{"compound": "triclinic C8H9Cl2NO4", "space_group": "P-1", "method": "r2SCAN+rVV10 shifted to the HSE06 gap", "long-wavelength index of refraction": 1.84, "electronic contribution to the dielectric constant": 3.40, "refractive index at 589 nm": 2.02, "long-wavelength birefringence": 0.518, "birefringence at a wavelength of 589 nm": 0.664, "direct absorption edge (α = 1 μm⁻¹) [eV]": 2.31}
{"compound": "monoclinic MgAu2F8", "space_group": "C2/m", "method": "r2SCAN+rVV10", "average QTAIM charge of Mg [e]": 1.81, "average QTAIM charge of Au [e]": 1.59, "average QTAIM charge of F [e]": -0.62}
{"compound": "rhombohedral Ca4PdAu2", "space_group": "R-3m", "method": "r2SCAN", "interband contribution to ε2 at 0.5 eV": 65, "interband contribution to ε2 at 0.75 eV": 74, "interband contribution to ε2 at 1 eV": 43, "interband contribution to ε2 at 1.25 eV": 21, "interband contribution to ε2 at 1.5 eV": 11, "interband contribution to ε2 at 2 eV": 8.6}
{"compound": "cubic Co3Al3Si4", "space_group": "Im-3m", "method": "r2SCAN", "D(EF) [per eV per atom]": 0.27}
{"compound": "tetragonal Sc5AuIn4", "space_group": "P4/mmm", "method": "r2SCAN", "mean atoms-in-molecules (AIM) basin volume for Sc [Å3]": 13.2, "mean atoms-in-molecules (AIM) basin volume for Au [Å3]": 27.6, "mean atoms-in-molecules (AIM) basin volume for In [Å3]": 31.1}
{"compound": "Pd2Pt3Al3", "space_group": "Immm", "method": "r2SCAN", "E_form [eV atom⁻¹]": -0.9}
{"compound": "monoclinic C8H10O5", "space_group": "P2_1", "method": "r2SCAN+rVV10", "cell volume per atom [A^3/atom]": 8, "measured": "volume = 8.77 Å³/atom (123 K, diffraction)"}
{"compound": "C8H14MgN4O8", "space_group": "P21/c", "method": "r2SCAN+rVV10 shifted to the HSE06 gap", "long-wavelength index of refraction": 1.69, "electronic contribution to the dielectric constant": 2.86, "refractive index at 589 nm": 1.73, "long-wavelength birefringence": 0.400, "birefringence at a wavelength of 589 nm": 0.443, "νd": 28}
{"compound": "Ba2PdZn3", "space_group": "Fmmm", "method": "r2SCAN", "bare intraband plasma frequency ħω_p [eV]": 3.91, "lowest principal unscreened plasma frequency [eV]": 3.45, "lowest bulk plasmon energy [eV]": 7.12, "plasmonic figure of merit −ε′/ε″ at 633 nm": 1.0, "solar absorptance at zero transmittance [%]": 35, "T_lum (film thickness 10 nm) [%]": 44}
{"compound": "monoclinic La2Fe3B5", "space_group": "C2", "method": "r2SCAN", "plasma frequency [eV]": 1.34, "vF,rms [×10⁵ m/s]": 1.53, "figure of merit ρ0λ [×10⁻¹⁶ Ω m²]": 44.6, "lowest plasma frequency ωp [eV]": 1.14, "ωp,max [eV]": 1.60, "figure of merit ρλ along the optimal transport axis [×10⁻¹⁶ Ω m²]": 34.8}
{"compound": "Au2GeSb", "space_group": "R-3m", "method": "r2SCAN", "minimum Au–Ge interatomic distance [angstrom]": 2.68, "minimum Au–Sb interatomic distance [angstrom]": 2.86}
{"compound": "NaN3", "space_group": "C2/m", "method": "r2SCAN shifted to the HSE06 gap", "long-wavelength index of refraction": 1.73, "electronic contribution to the dielectric constant": 2.98, "refractive index at 589 nm": 1.76, "long-wavelength birefringence": 0.860, "birefringence at a wavelength of 589 nm": 0.933, "direct absorption edge (α = 1 μm⁻¹) [eV]": 6.02, "measured": "NaN3 (R-3m): refractive index = 1.38 (in the basal plane), electronic permittivity = 2.2, size of the birefringence = 0.36 (at 589 nm)"}
{"compound": "rhombohedral Gd3Pt4", "space_group": "R-3", "method": "r2SCAN", "cell volume per atom [A^3/atom]": 21}
{"compound": "tetragonal C24H20BNa", "space_group": "I-42m", "method": "r2SCAN+rVV10", "K/G": 2.05, "longitudinal elastic wave velocity (vl) [km s⁻¹]": 3.90, "transverse speed of sound [km s⁻¹]": 2.12, "vm [km s⁻¹]": 2.37, "Debye temperature [K]": 328, "κph,min [W m-1 K-1]": 0.98}
{"compound": "triclinic K2Si4O9", "space_group": "P-1", "method": "r2SCAN shifted to the HSE06 gap", "RI (589 nm, ⊥ bc plane)": 1.49, "n (λ = 589 nm, E at 46° to c)": 1.49, "refractive index at 589 nm for light polarized at 27° to b": 1.50}
{"compound": "tetragonal MgPd4Sb2", "space_group": "P4/mmm", "system": "Sb-121 Moessbauer spectrometry", "method": "r2SCAN", "mean IS (vs. InSb) [mm/s]": 1.86}